Calculated properties

Within rVV10, TaSTe (space group P6̄m2, no. 187) (remark: without LO-TO splitting) is found to have a highest zone-center phonon frequency of 364 cm⁻¹.
Within r2SCAN, Mg₆CdZnS₈ (space group Cmmm, no. 65) is found to have a calculated band gap of 1.53 eV.
Within r2SCAN, Ga₄Al₄P₃As₅ (space group Pm, no. 6) (+1.6% uniaxial deformation along [010], cell otherwise fixed) is found to have a hole mass (harmonic mean over directions) of 0.272 m_e.
Within SCAN, PbHgSSe (space group Pmm2, no. 25) (at 6 gigapascals) is found to have a density of states within about 0.2 eV of the Fermi level of 0.198 states/eV per atom and a mean Fermi velocity of 8.575 10⁵ m/s.
ordered InTe₀.₅Se₀.₅ (space group Cm, no. 8) (-1.6% [100] uniaxial strain) was studied in PBE+D3(BJ), where its lattice constant a equals 21.33 Å, its lattice constant b equals 4.204 Å, its lattice constant c equals 8.910 Å, its density equals 5.633 g/cm³, its mean distance to the nearest neighbour equals 2.722 Å and its shortest distance from In to its first shell of neighbours equals 2.660 Å.
Within PBE, LaRu₃Si₂ (space group P6/mmm, no. 191) (+1.5% [0001] uniaxial strain) is found to have a lattice constant a of 5.656 Å, a lattice constant c of 3.664 Å, a density of 8.151 g/cm³, a mean distance to the nearest neighbour of 2.589 Å, a shortest distance from Si to its first shell of neighbours of 2.454 Å and a longest distance from Si to its first shell of neighbours of 2.454 Å. When unstrained LaRu3Si2 (P6/mmm) is measured, a = 5.676, c = 3.558 Å (powder XRD at room temperature).
ordered Cd₀.₇₅Zn₀.₂₅O (space group P1, no. 1) was studied in r2SCAN (remark: doubtful: it includes the strain energy of another functional's geometry), where its energy relative to the C2/m order equals -1.343 meV/atom.
Within PBEsol, PbVO₃ (space group P4mm, no. 99) (alternating spin-up and spin-down (001) planes) is found to have a net magnetic moment of 0.00 μB per atom.
Within PBEsol, HfSn₃Se₈ (space group I4̄2m, no. 121) (-1.5% biaxial strain parallel to (001)) is found to have a density of states within about 0.4 eV of the Fermi level of 0.251 states/eV per atom, an energy relative to the unstrained cell of 4.226 meV/atom and a mean in-plane stress, positive in tension of -1.805 GPa.
Within PET-OMAD-S (machine-learned potential), In4AlSb2As3 (space group R3m) is found to have a shear modulus (Hill average) of 23.26 GPa, a Young's modulus (Hill average) of 60.34 GPa, an elastic constant C11 of 85.29 GPa, an elastic constant C12 of 32.85 GPa, an elastic constant C13 of 29.41 GPa and an elastic constant C33 of 92.29 GPa.
Within r2SCAN, ordered Sn₀.₂Si₀.₈C (space group I4̄m2, no. 119) (remark: doubtful) is found to have a hole mass (harmonic mean over directions) of 0.508 m_e.
Sc2YInO6 (space group R3) (+1.5% biaxial strain in the (0001) plane, other dimensions held) was studied in LDA, where its energy relative to the unstrained cell equals 7.217 meV/atom and its mean in-plane stress, positive in tension equals 6.745 GPa.
Within PBEsol, ZrVSe₄ (space group P4/mmm, no. 123) is found to have a largest spin moment on one atom of 1.779 μB.
Hf3TiO8 (space group P4/mmm) was studied in HSEsol, where its calculated band gap equals 2.76 eV.
Within PBE, fluorite HfH₂ (space group Fm3̄m, no. 225) (remark: doubtful; without LO-TO splitting) is found to have a highest zone-center phonon frequency of 1240 cm⁻¹.
Sr₄Ni₉O₁₇ (space group C2, no. 5) was studied in PBE+U, where its lattice constant a equals 10.56 Å, its lattice constant b equals 6.157 Å, its lattice constant c equals 11.86 Å and its β of the conventional cell equals 98.00 °.
YGaAl₂N₄ (space group P2/m, no. 10) was studied in PBEsol, where its formation energy equals -1.05 eV per atom.
Within MACE-MPA-0 (machine-learned potential), AlB₂P₂Sb (space group P3m1, no. 156) is found to have a shear modulus (Hill average) of 36.12 GPa, a Young's modulus (Hill average) of 95.48 GPa, an elastic constant C11 of 133.7 GPa, an elastic constant C12 of 60.69 GPa, an elastic constant C13 of 60.84 GPa and an elastic constant C33 of 177.3 GPa.
Within PBE, Cu₂AlSb (space group Pmn2₁, no. 31) (-1.5% [001] uniaxial strain) is found to have a lattice constant a of 4.107 Å, a lattice constant b of 6.655 Å, a lattice constant c of 4.964 Å, a density of 6.752 g/cm³, a mean distance to the nearest neighbour of 2.543 Å and a shortest distance from Al to its first shell of neighbours of 2.508 Å.
GeSi₂O₆ (space group C2, no. 5) (-0.75% biaxial strain parallel to (100)) was studied in rigid-ion Morse (force field), where its energy relative to the unstrained cell equals 0.315 meV/atom and its mean in-plane stress, positive in tension equals -0.490 GPa.
Ti₂N₂Se (space group Cmc2₁, no. 36) was studied in PBE, where its volume equals 19.1 Å³ per atom.
A sheet of Tl2Ga2SeSTe2 was studied in HSE06+D3(BJ), where its calculated smallest direct gap equals 1.770 eV.
Nb₃Mo₅N₈ (space group Cm, no. 8) was studied in PBE, where its shortest distance from N to its first shell of neighbours equals 2.172 Å and its longest distance from N to its first shell of neighbours equals 2.235 Å.
Within r2SCAN, CuPt-ordered InAs₀.₅Sb₀.₅ (remark: doubtful: it includes the strain energy of another functional's geometry) is found to have a formation energy of -0.29 eV per atom.
A 2D sheet of GaSBr (isotropic in-plane strain of +1%) was studied in PBE0@PBE, where its calculated smallest direct gap equals 3.174 eV.
Within PBE+SOC, ordered Ge₀.₇Sn₀.₃ (space group Imm2, no. 44) (remark: doubtful: it includes the strain energy of another functional's geometry) is found to have a formation energy of 0.05 eV per atom.
IrCo₆ (space group Cmcm, no. 63) was studied in SevenNet-l3i5 (machine-learned potential), where its formation energy equals 0.15 eV per atom.
Within PBEsol, CoNiSi2 (space group Pmc21) (-1.6% biaxial strain in the (001) plane) is found to have a calculated band gap of 0.00 eV.
Cu₂HfVO₄ (space group P4/mmm, no. 123) was studied in PBEsol, where its density equals 8.717 g/cm³, its mean distance to the nearest neighbour equals 2.141 Å, its lattice constant a equals 4.325 Å, its lattice constant c equals 4.282 Å and its mean distance from the Cu site to its 6 nearest neighbours equals 2.155 Å.
Within LDA, CrMnSe₂ (space group P3̄m1, no. 164) (at 2.5 gigapascals) (remark: not the ground state; doubtful: it relaxed to a cell whose proportions differ from the given one's by over 8%) is found to have a volume of 14.0 Å³ per atom.
Sr₃VIr₂O₉ (space group P6₃/mmc, no. 194) was studied in r2SCAN, where its largest spin moment on one atom equals 0.410 μB.
Within LDA, Pb₅Ge₁₁ (space group P3m1, no. 156) (+3% equibiaxial strain in (0001), other strain components zero) (remark: doubtful: the k-mesh, or the interpolation on it, may be too coarse) is found to have a density of states within about 0.4 eV of the Fermi level of 0.220 states/eV per atom.